Calculated properties

rev-vdW-DF2+U gives O8Ti3V (Cm) (-3% biaxial strain in the (001) plane) a magnetic moment of 0.08 μB per atom.
PBEsol predicts that Ba2Cu3LaO6 (P4/mmm) (on the lattice of Ba2LaAg3O6) has a magnetic moment of 0.04 μB per atom.
PBE gives CoMnPdPt (Pmm2) (-1% uniaxial strain along [100]) a magnetic moment of 0.00 μB per atom.
PBEsol predicts that Au2CoCu (C2/m) (+4.5% shear strain between [100] and [010]) has a magnetic moment of 0.44 μB per atom.
r²SCAN gives CoGe2O7Rb4 (P-1) a magnetic moment of 0.21 μB per atom.
rSCAN gives Co3Mn3Sn2 (P-4m2) (-0.8% biaxial strain in the (001) plane) a magnetic moment of 1.86 μB per atom.
r²SCAN gives MnO6Se2 (P21/c) a magnetic moment of 0.33 μB per atom.
PBEsol gives NbMnPb2Si2 (C2/m) a magnetic moment of 0.54 μB per atom.
PBE predicts that Fe3PdN (Pm-3m) (+2.4% biaxial strain in the (001) plane) has a magnetic moment of 1.66 μB per atom.
PBE+D3(BJ) gives AsClCuSc (R3m) a magnetic moment of 0.14 μB per atom.
PBE+D3(BJ) gives Mo2S7TeV2 (P3m1) (+2% biaxial strain in the (0001) plane) a magnetic moment of 0.12 μB per atom.
HSE06 gives MoO6Sr2Ti (I4/m) (+1% biaxial strain in the (110) plane) a magnetic moment of 0.20 μB per atom.
WC predicts that FeNiB2 (Amm2) (+1.5% shear strain between [001] and [010]) has a magnetic moment of 0.23 μB per atom.
PBEsol gives FeNbS4 (P-6m2) a magnetic moment of 0.28 μB per atom.
PBEsol predicts that Co2Pd4Si3 (Amm2) (spins ferromagnetic) has a magnetic moment of 0.08 μB per atom.
PBE gives CoIr (R-3m) (-0.8% biaxial strain in the (11-20) plane) a magnetic moment of 0.00 μB per atom.
PBEsol predicts that a sheet of NiSe has a magnetic moment of 0.41 μB per atom.
PBE gives B2Fe5Si (I4/mcm) (+1.5% uniaxial strain along [001]) a magnetic moment of 1.11 μB per atom. Experimentally, unstrained B2Fe5Si (tetragonal Cr5B3-type, I4/mcm) has a saturation moment per atom of 1.169 μB (powder, 10 K, M(H) magnetisation).
HSE06 predicts that S4SnV (P3m1) (-2.25% biaxial strain in the (0001) plane, other dimensions held) has a magnetic moment of 0.17 μB per atom.
r²SCAN gives FeO6RuSb2 (C2/m) a magnetic moment of 0.60 μB per atom.
LDA gives C2FeLiO6 (R32) a magnetic moment of 0.48 μB per atom.
WC predicts that FeNiPt (P3m1) (-1.5% biaxial strain in the (0001) plane) has a magnetic moment of 1.23 μB per atom.
PBEsol gives ReSSe (P-6m2) (on the lattice of WSSe) a magnetic moment of 0.03 μB per atom.
rVV10 gives NiPS3 (nickel hexathiohypodiphosphate) (C2/m) (+1.5% biaxial strain in the (001) plane, other dimensions held) a magnetic moment of 0.00 μB per atom.